Simulation summary

| crystal | symmetry | system | theory | remark | result | lab value |
|---|---|---|---|---|---|---|
| As$_2$O$_3$ | Pna2$_1$, orthorhombic | - | DFT (r2SCAN) | - | net spin moment 0.00 Bohr magnetons per atom | - |
| Pt$_2$Ag$_3$ | R$\bar{3}$m, rhombohedral | - | DFT (r2SCAN) | - | volume per atom 16.2 Å^3/atom | - |
| Os3Ir2ZnSi4 | R-3m | interstitial H | DFT (r2SCAN) | - | ΔM$_{tot}$ of the cell on adding one H atom 0.00 Bohr magnetons | - |
| Mn$_2$InTaO$_6$ | R3, rhombohedral | - | r²SCAN+U | - | formation enthalpy -2.43 eV atom⁻¹ | - |
| Y$_4$As$_2$Se$_3$ | P$\bar{3}$m1, trigonal | (0001) facet | r²SCAN+rVV10 | - | surface formation energy 0.13 J/m^2 | - |
| CaTe | P6$_3$/mmc, hexagonal | - | r²SCAN+rVV10 | - | volume per atom 32.1 Å^3/atom | CaTe (Fm-3m): volume 31.93 Å³/atom (diffraction) |
| Mn$_5$Co$_4$Au$_4$Sn | Cmmm, orthorhombic | - | DFT (r2SCAN) | - | net spin moment 0.00 Bohr magnetons per atom | - |
| Tl$_2$Ba$_5$Mn$_5$(SO$_4$)$_{12}$ | P1, triclinic | (1$\bar{1}$1) facet | r²SCAN+U | perhaps lowered by a distortion | surface formation energy 0.46 J/m^2 | - |